Calculations on Mn₃Pt (#223) (120° magnetic order) with LDA yield a magnetization M of 0.00 μB per atom.

Calculations on PdNi₂In (#123) with r2SCAN-L yield a magnetization M of 0.18 μB per atom.

With HSE06, we obtain for CeSF (#129) (+1.5% biaxial (001) strain at constant perpendicular cell length) a magnetization M of 0.33 μB per atom.

Calculations on YCo₃ (#166) with GGA-PBEsol yield a magnetization M of 0.85 μB per atom. Experiment gives it a net moment of 0.45 μB/atom (by vibrating-sample magnetometry, on a powder).

Calculations on Mn5Ir4 (I4/mmm) (at 12 GPa) with vdW-DF-cx (remark: not the ground state) yield a magnetization M of 0.14 μB per atom.

Calculations on V2Pt3S4Se6 (P3m1) with rev-vdW-DF2 yield a magnetization M of 0.16 μB per atom.

With HISS, we obtain for CaLaGdCu6 (P6/mmm) a magnetization M of 0.87 μB per atom.

With B3LYP, we obtain for RbMgCrCl₆ (#149) (spin-polarized, FM) a magnetization M of 0.33 μB per atom.